How well do first-principles methods describe VBe12 (I4/mmm)?

### Band gap
| source | value | notes |
|---|---|---|
| lab | 0 eV | a metal, no gap |
| WC | 0.00 eV | calculated |
| PBE | 0.00 eV | calculated |
| PBEsol | 0.00 eV | calculated |
| revTPSS | 0.00 eV | calculated |
| LDA (VWN) | 0.00 eV | calculated |
| r2SCAN | 0.00 eV | calculated |
| r²SCAN+rVV10 | 0.00 eV | calculated |
| LDA | 0.00 eV | calculated |

### Density
| source | value | notes |
|---|---|---|
| lab | 2.35 g/cm³ | - |
| lab | 2.39 g/cm³ | 298 K |
| lab | 2.367 g/cm³ | X-ray density |
| r²SCAN+rVV10 | 2.46 g/cm³ | calculated |
| PBEsol | 2.445 g/cm³ | calculated |
| PBE | 2.42 g/cm³ | calculated |
| r2SCAN | 2.45 g/cm³ | calculated |

### Lattice constant c
| source | value | notes |
|---|---|---|
| lab | 4.212 Å | ThMn12 type |
| lab | 4.194 Å | - |
| lab | 4.186 Å | X-ray diffraction |
| PBEsol | 4.147 Å | calculated |
| PBE | 4.159 Å | calculated |
| r2SCAN | 4.138 Å | calculated |